Q: What does DFT (PBEsol) give for Na2In2GeS6 [Cc]?
A: The volume per atom is 25 Å³ per atom.
Experimentally, it has a volume of 25.07 Å³/atom (293 K, diffraction).

Task: estimate the G0W0 from r2SCAN result for zinc-blende CdTe [F-43m] (on the r2SCAN+rVV10 structure).
Answer: calculated smallest direct band-gap energy E_g,dir 1.80 eV
Experimentally, CdTe (F-43m) has a band gap of 1.44 eV (cubic, direct).

Q: What does DFT (PBE) give for half-Heusler SnPdHf [F-43m]?
A: The ΔE_f is -0.7 eV per atom.

Q: What does PET-OMat (a learned potential that was trained on PBE), at its own relaxed structure and not DFT's give for MgB4 [Pnma]?
A: The volume per atom is 9 Å³ per atom.
In the lab, MgB4 (Pnma) shows a volume of 9.04 Å³/atom (diffraction).

Q: What does PET-MAD (a learned potential that was trained on r2SCAN), at its own relaxed structure and not DFT's give for α-SnSe?
A: The ΔE_f is -0.5 eV per atom.
Experimentally, it has a formation enthalpy of -21.5 kcal/mol (298 K).

Task: estimate the HSE06+D3 result for alpha-WB [I41/amd].
Answer: bulk modulus 397 GPa
When it is measured, the bulk modulus is 381 GPa (powder, radial X-ray diffraction in a diamond anvil cell to 36 GPa).

Q: What does rev-vdW-DF2 give for scheelite-type MoPbO4?
A: The bulk modulus is 72 GPa.
Experimentally, it has a bulk modulus of 64 GPa (scheelite, single crystal, single-crystal x-ray diffraction up to 4 GPa).

Task: estimate the rev-vdW-DF2 result for Mo2N [I41/amd].
Answer: shear modulus of a randomly oriented polycrystal 99.2 GPa, polycrystalline elastic modulus E 269 GPa, Poisson's ratio (polycrystalline average) 0.355, elastic stiffness coefficient c11 568 GPa, elastic stiffness coefficient c12 150 GPa and elastic stiffness coefficient c13 241 GPa
Measurements on Mo2N (fcc, Fm-3m) find a Young's modulus of 401 GPa (film, nanoindentation).